Simulation summary

At the vdW-DF level, SrSnSe2 (Cm) shows a V/N of 31.8 Å³ per atom.
According to N12, Na2BeSnP2 (P3m1) has an electron band mass of 0.44 m_e.
At the AM05 level, Rb2ReF6 (P-3m1) shows a largest local magnetic moment (spin contribution) of 2.299 Bohr magnetons.
At the rVV10 level, Ti2MoCu6 (P6/mmm) (pressure: 4.5 GPa) shows an electronic DOS in a window of about ±0.2 eV centered on the Fermi energy of 0.387 states/eV per atom.
At the HSE06 level, ZnAlPSe (R3m) shows an electron band mass of 0.35 m_e.
According to PBEsol, BeCd6S7 (R3) has a direction-averaged hole mass mh (harmonic mean) of 0.338 m_e, an arithmetic mean of the Voigt and Reuss shear moduli of 21.48 GPa, an E_Hill of 58.12 GPa, an elastic stiffness constant C11 of 99.73 GPa and an elastic stiffness constant C12 of 50.73 GPa.
According to HSEsol, PuIn2 (Cmmm) (+0.75% (100) biaxial strain) (remark: not the ground state) has an electronic DOS in a window of about ±0.4 eV centered on the Fermi energy of 0.430 states/eV per atom.
According to r2SCAN, Hf6GeSi (Pm-3) has a density of 12.40 g/cm^3, a mean nearest-neighbor separation of 2.768 Å, a lattice parameter a of 5.393 Å and a mean distance between the germanium site and the 12 closest atoms of 3.018 Å.
At the r2SCAN level, LaGa2 (P6/mmm) (uniaxial [1-100] strain of -1%) shows an electronic DOS in a window of about ±0.2 eV centered on the Fermi energy of 0.463 states/eV per atom, a mean Fermi speed of 5.173 10⁵ m/s, a strain energy Es of 1.124 meV per atom and a uniaxial stress (tension positive) of -1.552 GPa.
At the evGW0@r2SCAN level, Cd2Zn2Se3Te (C2) (-0.5% (001) biaxial strain) shows a theoretical direct band gap of 1.851 eV.
According to r2SCAN, Sc3CoPt2 (P4/mmm) (at 8 GPa) (remark: doubtful) has a largest local magnetic moment (spin contribution) of 1.415 Bohr magnetons.
At the HISS level, NiPt (P2/m) shows a net spin moment of 0.70 Bohr magnetons per atom. In experiments on NiPt (disordered, Fm-3m), the saturation moment per atom is 0.25 μB (disordered, vibrating sample magnetometer).
According to LDA, Ga4Te2SeS (R3m) has a V/N of 25.2 Å³ per atom.
According to v2-sregTM, BaPbTa2O6 (P4/mmm) (+1% (001) biaxial strain) has a theoretical electronic band gap of 0.00 eV.
According to PET-OMAD-S (machine-learned potential), Sn6Ge3Si5 (R3m) has a lowest optical-branch frequency at the BZ center (negative for an imaginary mode) of 26.88 cm-1.
At the CHGNet 0.3.0 (machine-learned potential) level, calcium ferrite-type CaAl2O4 (Pnma) (at 4 GPa) shows a V/N of 9.5 Å³ per atom. Measurements on CaAl2O4 (P21/c) at ambient pressure find a volume of 12.73 Å³/atom (diffraction).
According to HSE06+D3, LaFCl2 (P6_3/mmc) (-0.8% (0001) biaxial strain) has a theoretical electronic band gap of 6.05 eV.
At the MACE-MPA-0 (machine-learned potential) level, HfTi5Fe4Cu2 (I4/mmm) shows a lowest optical-branch frequency at the BZ center (negative for an imaginary mode) of 77.56 cm-1.
According to HSE06, K3Tl3H4F2 (C2) (on the lattice of Cs3K3H4F2) (remark: doubtful) has a direction-averaged hole mass mh (harmonic mean) of 0.653 m_e.
According to WC, Ir has an electronic DOS in a window of about ±0.2 eV centered on the Fermi energy of 0.918 states/eV per atom and a mean Fermi speed of 7.873 10⁵ m/s.
At the revTPSS level, Ir5Ni2Si2Ge2 (P3m1) shows an electronic DOS in a window of about ±0.4 eV centered on the Fermi energy of 0.714 states/eV per atom.
According to r2SCAN, chalcopyrite ZnSnSb2 (uniaxial [110] strain of +1.6%) has a V/N of 31.8 Å³ per atom.
According to vdW-DF-cx, TiTaMoCo (Imm2) has an electronic DOS in a window of about ±0.2 eV centered on the Fermi energy of 1.118 states/eV per atom, a mean Fermi speed of 2.546 10⁵ m/s, a spin polarization near EF of 14.96 % and a largest local magnetic moment (spin contribution) of 0.844 Bohr magnetons.
At the PBEsol level, CdHg3STe3 (Amm2) (-1% (001) biaxial strain) shows a V/N of 31.9 Å³ per atom.
At the PBEsol level, TiV3C3 (R3m) (+1.5% (0001) biaxial strain) shows a V/N of 10.2 Å³ per atom.
According to PBEsol, CdSiO3 (R-3c) (using the ZnSiO3 cell parameters) has a bulk modulus B of 361 GPa.
At the LDA level, HgZnSSe (R3m) shows a V/N of 23.2 Å³ per atom.
At the MACE-MPA-0+D3(BJ) (machine-learned potential) level, CaLu2O4 (Fd-3m) shows a longitudinal wave velocity of the polycrystalline aggregate of 5.047 km/s, an isotropic aggregate VS of 2.588 km/s and a Debye temperature (elastic) of 352.0 K.
At the r2SCAN level, WCrO6 (P4/nmm) (pressure: 15 GPa) shows a lattice parameter a of 5.046 Å, a lattice parameter c of 7.658 Å, a density of 5.653 g/cm^3, a mean nearest-neighbor separation of 1.740 Å, a minimum first-shell coordination distance d_min of O of 1.613 Å and a maximum distance from O to its first-shell neighbors of 1.829 Å.
At the HSE06 level, PdCoO2 delafossite (uniaxial [0001] strain of +1%) shows a theoretical electronic band gap of 0.00 eV. Experiment gives unstrained PdCoO2 (R-3m) a band gap of 0 eV (a metal, no gap).
At the HSE03 level, Na2Se5 (C2/m) (+0.75% shear strain between [001] and [010]) shows a theoretical direct band gap of 1.404 eV and a 50th-percentile optical transition energy of 3.192 eV.
At the PBEsol level, Hg5Al2 (I4/mmm) (pressure: 2.5 GPa) shows a reflectance R at λ = 589 nm of 88.22 %, a real part of the complex refractive index at 589 nm of 1.233, an extinction coefficient k at 589 nm of 6.074, a real part of the complex refractive index at 193 nm of 0.428 and an extinction coefficient k at 193 nm of 1.343.